LiMnCrCl₆ (P312) | r²SCAN | maximum local magnetic moment: 4.42 μ_B | saturation magnetisation μ_0M_s: 0.00 T | min(E_non-FM) − EFM: -5 meV per magnetic atom
Li₂Mn(OH)₆ (P3̄) | r2SCAN+rVV10 | maximum local magnetic moment: 2.54 μ_B | saturation magnetisation μ_0M_s: 0.00 T | min(E_non-FM) − EFM: -2 meV per magnetic atom
CrB₂O₄ (I4̄) | r2SCAN+U (remark: the magnetic order is undecided) | maximum local magnetic moment: 3.19 μ_B | saturation magnetisation μ_0M_s: 0.77 T | min(E_non-FM) − EFM: 0.0 meV per magnetic atom
VBr₃ (C2/c) | r2SCAN+U+rVV10 | maximum local magnetic moment: 1.79 μ_B | saturation magnetisation μ_0M_s: 0.00 T | min(E_non-FM) − EFM: -37 meV per magnetic atom
FrMo3O8 (P-3m1) | r²SCAN | maximum local magnetic moment: 1.38 μ_B | saturation magnetisation μ_0M_s: 0.00 T | min(E_non-FM) − EFM: -63 meV per magnetic atom
Li6Ge3IrO12 (P1) | r²SCAN | maximum local magnetic moment: 1.04 μ_B | saturation magnetisation μ_0M_s: 0.00 T | min(E_non-FM) − EFM: -58 meV per magnetic atom
Mg3NiO4 (I4/mmm) | r2SCAN+U+rVV10 | maximum local magnetic moment: 1.66 μ_B | saturation magnetisation μ_0M_s: 0.00 T | min(E_non-FM) − EFM: -95 meV per magnetic atom
ThNpCN (P4/nmm) | r²SCAN | maximum local magnetic moment: 2.84 μ_B | saturation magnetisation μ_0M_s: 0.00 T | magnitude of the spin polarisation of the Fermi-level density of states: 0.0 % | min(E_non-FM) − EFM: -71.7 meV per magnetic atom
TiTaCo4Ge2 (P4/mmm) | r²SCAN | maximum local magnetic moment: 1.32 μ_B | saturation magnetisation μ_0M_s: 0.58 T | magnitude of the spin polarisation of the Fermi-level density of states: 100 % | min(E_non-FM) − EFM: 137 meV per magnetic atom
EuGdAlO₄ (I4mm) | PBE | maximum local magnetic moment: 6.67 μ_B | saturation magnetisation μ_0M_s: 0.00 T
CuMnF₄ (I4/mcm) | r2SCAN+rVV10 | maximum local magnetic moment: 4.32 μ_B | saturation magnetisation μ_0M_s: 0.70 T | min(E_non-FM) − EFM: -50 meV per magnetic atom
GaCrIrO₆ (P4₂nm) | r²SCAN | maximum local magnetic moment: 1.92 μ_B | saturation magnetisation μ_0M_s: 0.00 T
LaNd₃Fe₄O₁₂ (Pm) | r2SCAN+U (remark: 4f moments left out) | maximum local magnetic moment: 3.93 μ_B | saturation magnetisation μ_0M_s: 0.00 T | min(E_non-FM) − EFM: -230 meV per magnetic atom
BaLaFe₈ (P3̄m1) | r²SCAN (remark: the magnetic order is undecided) | maximum local magnetic moment: 2.90 μ_B | saturation magnetisation μ_0M_s: 0.00 T | magnitude of the spin polarisation of the Fermi-level density of states: 0.0 % | min(E_non-FM) − EFM: -2 meV per magnetic atom
CsRuO₃ (P6₃/mmc) | HSE06 | maximum local magnetic moment: 1.45 μ_B | saturation magnetisation μ_0M_s: 0.00 T
NaNiO₂ (Cc) | r2SCAN+U (remark: the magnetic order is undecided) | maximum local magnetic moment: 1.01 μ_B | saturation magnetisation μ_0M_s: 0.30 T | min(E_non-FM) − EFM: 0.0 meV per magnetic atom [expt.: NaNiO2 (monoclinic Jahn-Teller distorted layered structure, C2/m): ordered moment = 1 μB (powder, for Ni, neutron diffraction)]
MnClF (Pmn2₁) | r2SCAN+U | maximum local magnetic moment: 4.26 μ_B | saturation magnetisation μ_0M_s: 0.00 T | min(E_non-FM) − EFM: -16.5 meV per magnetic atom
Gd₆PdGaAl (Immm) | r²SCAN | maximum local magnetic moment: 7.34 μ_B | saturation magnetisation μ_0M_s: 2.20 T | magnitude of the spin polarisation of the Fermi-level density of states: 30 % | min(E_non-FM) − EFM: 6.6 meV per magnetic atom
MnFeSiO₄ (Cmc2₁) | r2SCAN+U (remark: the magnetic order is undecided) | maximum local magnetic moment: 4.21 μ_B | saturation magnetisation μ_0M_s: 0.62 T | min(E_non-FM) − EFM: -14 meV per magnetic atom
BaFeON (P3₁) | r2SCAN+rVV10 | maximum local magnetic moment: 3.12 μ_B | saturation magnetisation μ_0M_s: 0.00 T | min(E_non-FM) − EFM: -732 meV per magnetic atom
NbMoO2F4 (Imm2) | r2SCAN+U | maximum local magnetic moment: 1.63 μ_B | saturation magnetisation μ_0M_s: 0.00 T | min(E_non-FM) − EFM: -18.6 meV per magnetic atom
AlV₂O₄ (I4₁/amd) | r2SCAN+U | maximum local magnetic moment: 1.82 μ_B | min(E_non-FM) − EFM: -194.6 meV per magnetic atom
CrNiRh (Cmcm) | r²SCAN | maximum local magnetic moment: 2.53 μ_B | saturation magnetisation μ_0M_s: 0.00 T | magnitude of the spin polarisation of the Fermi-level density of states: 0.0 % | min(E_non-FM) − EFM: -14 meV per magnetic atom
LaFeSiH (P4/nmm) | r²SCAN | maximum local magnetic moment: 2.49 μ_B | saturation magnetisation μ_0M_s: 0.00 T | magnitude of the spin polarisation of the Fermi-level density of states: 0.0 %
CaMnFe₂O₆ (Amm2) | r2SCAN+U (remark: the magnetic order is undecided) | maximum local magnetic moment: 3.98 μ_B | saturation magnetisation μ_0M_s: 0.00 T | min(E_non-FM) − EFM: -20.4 meV per magnetic atom
Ac₆Mn₄P₄O₇ (P4̄m2) | r²SCAN | maximum local magnetic moment: 3.81 μ_B | saturation magnetisation μ_0M_s: 0.00 T | min(E_non-FM) − EFM: -523 meV per magnetic atom
EuPtIn (Pnma) | PBE | maximum local magnetic moment: 6.69 μ_B | saturation magnetisation μ_0M_s: 0.00 T | magnitude of the spin polarisation of the Fermi-level density of states: 0.0 % | min(E_non-FM) − EFM: -1 meV per magnetic atom
Sc3W15In2 (P4/mmm) | PBE | maximum local magnetic moment: 0.29 μ_B | saturation magnetisation μ_0M_s: 0.01 T | magnitude of the spin polarisation of the Fermi-level density of states: 3 % | min(E_non-FM) − EFM: 0.0 meV per magnetic atom
CuCrO4 (I-4) | r²SCAN (remark: the magnetic order is undecided) | maximum local magnetic moment: 0.63 μ_B | saturation magnetisation μ_0M_s: 0.14 T | min(E_non-FM) − EFM: 0.0 meV per magnetic atom
Rb₂NiO₃ (C2/m) | r2SCAN+U | maximum local magnetic moment: 1.93 μ_B | saturation magnetisation μ_0M_s: 0.00 T | min(E_non-FM) − EFM: -3 meV per magnetic atom
Rb₃Mn₂P₂Cl (I4mm) | r2SCAN+rVV10 | maximum local magnetic moment: 3.94 μ_B | saturation magnetisation μ_0M_s: 0.00 T | min(E_non-FM) − EFM: -405 meV per magnetic atom
Ac₂NiAlO₆ (I4/mmm) | r2SCAN+U | maximum local magnetic moment: 1.09 μ_B | saturation magnetisation μ_0M_s: 0.10 T | min(E_non-FM) − EFM: 15 meV per magnetic atom